{"compound": "2H-NbS2", "space_group": "P63/mmc", "system": "+2.4% biaxial strain in the (0001) plane, other dimensions held", "method": "BEEF-vdW", "remark": "without LO-TO splitting", "maximum zone-center phonon frequency (no LO-TO splitting) [cm-1]": 365, "experiment": "unstrained NbS2 (3-layer polytype, R3m): highest zone-centre phonon 450 cm⁻¹ (Raman spectroscopy)"}
{"compound": "MgZnS2", "space_group": "P-4m2", "system": "+1% biaxial strain in the (001) plane", "method": "GGA-PBEsol", "remark": "without LO-TO splitting", "maximum zone-center phonon frequency (no LO-TO splitting) [cm-1]": 348}